compound	symmetry	system	measured	method	remark	result
orthorhombic Ca₂VO₃	Immm	-	-	HSE06	-	cell parameter a 3.267 Å; b 4.635 Å; lattice constant c 9.767 Å; ρ_calc 4.021 g cm⁻³; mean nearest-neighbour distance 2.259 Å; minimum distance from O to its nearest neighbors 2.219 Å
Ta2NiIrPt2Zn2	C222	+0.8% biaxial strain in the (001) plane	-	r2SCAN	-	cell parameter a 5.669 Å; b 7.450 Å; lattice constant c 5.590 Å; ρ_calc 15.95 g cm⁻³; mean nearest-neighbour distance 2.709 Å; minimum distance from Pt to its nearest neighbors 2.699 Å
trigonal GaAl₃N₃As	P3m1	-1.6% biaxial strain in the (0001) plane	-	r2SCAN	-	cell parameter a 3.258 Å; lattice constant c 11.22 Å; ρ_calc 4.309 g cm⁻³; mean nearest-neighbour distance 1.968 Å; minimum distance from N to its nearest neighbors 1.890 Å; longest N–X distance (X = first-shell neighbor) 1.979 Å
zinc-blende GaSb	F-43m	-	a = 6.1 Å (zincblende, 298 K), density 5.614 g/cm³ (zincblende)	r2SCAN	-	cell parameter a 6.132 Å; ρ_calc 5.517 g cm⁻³; mean nearest-neighbour distance 2.655 Å; minimum distance from Sb to its nearest neighbors 2.655 Å; longest Sb–X distance (X = first-shell neighbor) 2.655 Å
hexagonal beryllium monoxide (BeO)	P6₃/m	-	BeO (alpha, hexagonal, P63mc): density 3 g/cm³	r2SCAN	-	cell parameter a 6.398 Å; lattice constant c 2.748 Å; ρ_calc 2.558 g cm⁻³; mean nearest-neighbour distance 1.577 Å; minimum distance from O to its nearest neighbors 1.577 Å; longest O–X distance (X = first-shell neighbor) 1.739 Å
β-tellurium(VI) oxide	-	-	a = 4.9, c = 13.02 Å (powder X-ray diffraction), density 5.08 g/cm³ (288 to 298 K)	r2SCAN	-	cell parameter a 4.937 Å; lattice constant c 13.06 Å; ρ_calc 6.348 g cm⁻³; mean nearest-neighbour distance 1.914 Å; minimum distance from Te to its nearest neighbors 1.914 Å; longest Te–X distance (X = first-shell neighbor) 1.914 Å
trigonal NaScCdF₆	P3	-	-	HSE06	-	cell parameter a 5.891 Å; lattice constant c 3.361 Å; ρ_calc 4.838 g cm⁻³; mean nearest-neighbour distance 2.215 Å
trigonal SnSi₇	P3m1	+3.6% biaxial strain in the (0001) plane	-	r2SCAN	-	cell parameter a 4.067 Å; lattice constant c 12.92 Å; ρ_calc 2.830 g cm⁻³; mean nearest-neighbour distance 2.409 Å; minimum distance from Sn to its nearest neighbors 2.543 Å; longest Sn–X distance (X = first-shell neighbor) 2.611 Å
orthorhombic GaAl₂NP₂	Imm2	at 6 GPa	-	r2SCAN	-	cell parameter a 3.573 Å; b 10.78 Å; lattice constant c 4.969 Å; ρ_calc 3.463 g cm⁻³; mean nearest-neighbour distance 2.040 Å; minimum distance from Al to its nearest neighbors 1.861 Å
orthorhombic SrCa₂Te₃	Immm	-	-	r2SCAN	-	cell parameter a 4.583 Å; b 6.508 Å; lattice constant c 13.77 Å; ρ_calc 4.452 g cm⁻³; mean nearest-neighbour distance 3.203 Å; average distance from Te to its 6 nearest neighbors 3.247 Å
CuNiO2	C2/m	+0.5% biaxial strain in the (001) plane	-	r2SCAN	doubtful	cell parameter a 5.450 Å; b 2.834 Å; lattice constant c 5.559 Å; ρ_calc 6.679 g cm⁻³; mean nearest-neighbour distance 1.987 Å; minimum distance from Cu to its nearest neighbors 1.967 Å
trigonal dimagnesium silicate (Mg₂SiO₄)	P3̄m1	-	Mg2SiO4 (forsterite, Pnma): density 3.22 g/cm³ (theoretical density)	r2SCAN	-	cell parameter a 5.925 Å; lattice constant c 4.774 Å; ρ_calc 3.219 g cm⁻³; mean nearest-neighbour distance 1.767 Å; minimum distance from Si to its nearest neighbors 1.616 Å; longest Si–X distance (X = first-shell neighbor) 1.656 Å
trigonal NaAgPtF₆	P312	-	-	HSE06	-	cell parameter a 5.893 Å; ρ_calc 5.128 g cm⁻³; mean nearest-neighbour distance 2.055 Å
monoclinic BaCoS₂O₈	C2/m	-	-	HSE06	-	cell parameter a 8.364 Å; b 5.220 Å; lattice constant c 7.849 Å; ρ_calc 3.777 g cm⁻³; mean nearest-neighbour distance 1.621 Å; lattice angle β of the conventional cell 94.93 degrees
hexagonal Ca₃ZnAl₃Ge₂	P6̄2m	-	-	r2SCAN	-	cell parameter a 7.024 Å; lattice constant c 4.380 Å; ρ_calc 3.655 g cm⁻³; mean nearest-neighbour distance 2.808 Å
TaPd6Al	P4/mmm	-	-	PBEsol	-	cell parameter a 3.883 Å; lattice constant c 7.746 Å; ρ_calc 12.03 g cm⁻³; mean nearest-neighbour distance 2.735 Å
Mn3Ge	P63/mmc	-	a = 5.347 Å (D0_19, composition Mn3.4Ge)	PBEsol	-	cell parameter a 5.084 Å; lattice constant c 4.106 Å; ρ_calc 8.578 g cm⁻³; mean nearest-neighbour distance 2.478 Å
monoclinic MgB₂SeS₃	Cm	+1.5% biaxial strain in the (100) plane	-	HSE06	-	cell parameter a 9.809 Å; b 5.343 Å; lattice constant c 6.962 Å; ρ_calc 2.800 g cm⁻³; mean nearest-neighbour distance 2.037 Å; minimum distance from Mg to its nearest neighbors 2.543 Å
tetragonal V₈Rh	I4/mmm	-	-	r2SCAN	-	cell parameter a 8.918 Å; lattice constant c 2.988 Å; ρ_calc 7.134 g cm⁻³; mean nearest-neighbour distance 2.557 Å; minimum distance from Rh to its nearest neighbors 2.605 Å; longest Rh–X distance (X = first-shell neighbor) 2.605 Å
SrZrSi2O7	C2	+1% biaxial strain in the (001) plane	-	r2SCAN	-	cell parameter a 7.105 Å; b 8.846 Å; lattice constant c 4.639 Å; ρ_calc 4.018 g cm⁻³; mean nearest-neighbour distance 1.738 Å; minimum distance from Zr to its nearest neighbors 2.071 Å
rhombohedral MgHgO₂	R3̄m	at 4 GPa	-	HSE06	-	cell parameter a 3.161 Å; lattice constant c 17.99 Å; ρ_calc 8.219 g cm⁻³; minimum distance from Mg to its nearest neighbors 2.094 Å; longest Mg–X distance (X = first-shell neighbor) 2.094 Å; ΔV/V -3.831 %
PbHgSe2	R3m	-	-	r2SCAN+rVV10	-	cell parameter a 4.324 Å; lattice constant c 23.98 Å; ρ_calc 7.258 g cm⁻³; mean nearest-neighbour distance 2.703 Å
monoclinic KAgO₂	C2/c	+0.5% biaxial strain in the (001) plane	-	r2SCAN	-	cell parameter a 6.786 Å; b 8.556 Å; lattice constant c 5.793 Å; ρ_calc 3.749 g cm⁻³; mean nearest-neighbour distance 2.175 Å; minimum distance from K to its nearest neighbors 2.694 Å
TaMoGa	I4mm	-	-	r2SCAN	-	cell parameter a 3.362 Å; lattice constant c 8.578 Å; ρ_calc 11.87 g cm⁻³; mean nearest-neighbour distance 2.755 Å
monoclinic InAlPAs	Cm	-	-	HSE06	-	cell parameter a 13.55 Å; b 4.089 Å; lattice constant c 7.083 Å; ρ_calc 4.256 g cm⁻³; mean nearest-neighbour distance 2.439 Å; lattice angle β of the conventional cell 99.99 degrees
reidite-type hafnium(IV) silicate	-	-	a = 4.719, c = 10.433 Å (scheelite type), density 7.76 g/cm³ (scheelite type)	r2SCAN	-	cell parameter a 4.720 Å; lattice constant c 10.46 Å; ρ_calc 7.712 g cm⁻³; mean nearest-neighbour distance 1.730 Å; minimum distance from Si to its nearest neighbors 1.649 Å; longest Si–X distance (X = first-shell neighbor) 1.649 Å
rhombohedral In₂Ga₃P₄Sb	R3m	-	-	r2SCAN	-	cell parameter a 4.082 Å; lattice constant c 50.15 Å; ρ_calc 4.711 g cm⁻³; mean nearest-neighbour distance 2.440 Å
tetragonal MgHg₄Se₄Te	I4̄m2	-	-	r2SCAN	-	cell parameter a 4.423 Å; lattice constant c 30.67 Å; ρ_calc 7.032 g cm⁻³; mean nearest-neighbour distance 2.670 Å; minimum distance from Se to its nearest neighbors 2.590 Å; longest Se–X distance (X = first-shell neighbor) 2.690 Å
monoclinic BiInSb₂S₆	Cm	at 4 GPa	-	r2SCAN+D3(BJ)	-	cell parameter a 17.63 Å; b 3.826 Å; lattice constant c 6.702 Å; ρ_calc 5.623 g cm⁻³; mean nearest-neighbour distance 2.599 Å; minimum distance from S to its nearest neighbors 2.496 Å
monoclinic CsRbK₂I₄	P2/m	-	-	r2SCAN	-	cell parameter a 8.983 Å; b 5.178 Å; lattice constant c 9.034 Å; ρ_calc 3.367 g cm⁻³; mean nearest-neighbour distance 3.611 Å; lattice angle β of the conventional cell 109.3 degrees
monoclinic Cu₂In₂STe₃	C2	-	-	r2SCAN	-	cell parameter a 13.54 Å; b 6.050 Å; lattice constant c 6.068 Å; ρ_calc 5.762 g cm⁻³; mean nearest-neighbour distance 2.469 Å; lattice angle β of the conventional cell 116.5 degrees
orthorhombic PtNiCu₂Al₄	Pmmm	-	-	r2SCAN	-	cell parameter a 2.971 Å; b 5.875 Å; lattice constant c 5.963 Å; ρ_calc 7.798 g cm⁻³; mean nearest-neighbour distance 2.545 Å